{"compound": "MnNi6Al", "space_group": "P4/mmm", "method": "DFT-PBEsol", "formation energy [eV/atom]": -0.27}
{"compound": "fcc platinum", "method": "DFT-PBE", "volume [Å³/atom]": 15.7, "experiment": "volume = 15.09 Å³/atom (diffraction)"}
{"compound": "rhombohedral Li₁₆Ta₂N₈O", "space_group": "R3̄, rhombohedral", "method": "SevenNet-0 (machine-learned potential)", "formation energy [eV/atom]": -0.95}
{"compound": "orthorhombic ScAgSTe", "space_group": "Pmm2, orthorhombic", "method": "PET-OMAD-S (machine-learned potential)", "remark": "without LO-TO splitting", "highest zone-center phonon frequency [cm-1]": 310}
{"compound": "rhombohedral CsTe₂Se₆", "space_group": "R3̄m, rhombohedral", "method": "AM05", "remark": "doubtful: it includes the strain energy of another functional's geometry", "formation energy [eV/atom]": -0.10}
{"compound": "orthorhombic Ca₄Bi₂PN", "space_group": "Amm2, orthorhombic", "method": "PET-MAD-S 1.6 (machine-learned potential)", "remark": "without LO-TO splitting", "highest zone-center phonon frequency [cm-1]": 399}
{"compound": "WZ aluminium arsenide", "method": "r2SCAN+D3(BJ)-ATM", "remark": "without LO-TO splitting", "highest zone-center phonon frequency [cm-1]": 369, "experiment": "AlAs (zinc blende, F-43m): highest zone-centre phonon = 363 cm⁻¹ (Raman)"}
{"compound": "antiferrodistortive strontium titanium trioxide", "system": "-1% uniaxial strain along [001]", "method": "DFT (r2SCAN)", "remark": "without LO-TO splitting", "highest zone-center phonon frequency [cm-1]": 845, "experiment": "unstrained SrTiO3 (cubic perovskite, Pm-3m): highest zone-centre phonon = 546 cm⁻¹ (earlier experimental reports)"}
{"compound": "cubic titanium orthosilicate", "space_group": "F4̄3m, cubic", "method": "DFT-PBE", "highest zone-centre vibration of the computed cell [cm⁻¹]": 1120}
{"compound": "β-copper(II) diphosphate", "method": "DFT (LDA)", "remark": "doubtful: it includes the strain energy of another functional's geometry", "formation energy [eV/atom]": -1.90}
{"compound": "trigonal In-Au-Sn compound In₂AuSn", "space_group": "P3m1, trigonal", "method": "SevenNet-l3i5 (machine-learned potential)", "elastic constant C11 [GPa]": 34.92, "elastic constant C12 [GPa]": 35.80, "elastic constant C13 [GPa]": 39.59, "elastic constant C33 [GPa]": 57.29, "elastic constant C44 [GPa]": -1.29}
{"compound": "hexagonal silicon(IV) oxide", "space_group": "P6₂22, hexagonal", "system": "-1% biaxial strain in the (0001) plane", "method": "DFT-PBE", "strain normal to the (0001) plane [%]": 1.176}
{"compound": "TaTi3C4", "space_group": "P-43m", "method": "DFT (LDA)", "computed band gap [eV]": 0.00}
{"compound": "monoclinic ZrGeSi₂O₈", "space_group": "C2/m, monoclinic", "system": "at 6 GPa", "method": "DFT-PBEsol", "volume [Å³/atom]": 9.3}
{"compound": "monoclinic TiSi₂O₆", "space_group": "C2, monoclinic", "system": "at 5 GPa", "method": "hybrid DFT (HSE06)", "computed band gap [eV]": 6.24}
{"compound": "trigonal Mo₂SSe₂Te", "space_group": "P3m1, trigonal", "system": "P3m1 order with 27% unlike pairs", "method": "r2SCAN+D3(BJ)", "energy relative to the P3m1 order with 31% unlike pairs [meV/atom]": -2.630}